ZnSe (P6₃mc) (same cell size and shape as ZnS) was studied in DFT-PBE (remark: without LO-TO splitting), where its maximum zone-center phonon frequency (no LO-TO splitting) equals 264 cm-1. In experiments on unstrained ZnSe (zincblende, F-43m), the highest zone-centre phonon is 207 cm⁻¹ (Raman scattering). Within PET-MAD-S 1.6 (machine-learned potential), CdZn4S3Se2 (R3m) (remark: without LO-TO splitting) is found to have a maximum zone-center phonon frequency (no LO-TO splitting) of 335 cm-1. Within GFN1-xTB (tight binding), 3R-MoS2 (R3m) (at 1.5 GPa) (remark: doubtful: it relaxed to a cell whose proportions differ from the given one's by over 8%; without LO-TO splitting) is found to have a maximum zone-center phonon frequency (no LO-TO splitting) of 409 cm-1. As measured, MoS2 (P63/mmc) at ambient pressure has a highest zone-centre phonon of 470 cm⁻¹ (300 K, infrared reflectivity). α-GaN (shear strain of +4.5% between the [11̄00] and [0001] directions) was studied in DFT-PBEsol (remark: without LO-TO splitting), where its maximum zone-center phonon frequency (no LO-TO splitting) equals 677 cm-1. Experiment gives unstrained GaN (P63mc) a highest zone-centre phonon of 692 cm⁻¹ (300 K, inelastic x-ray scattering).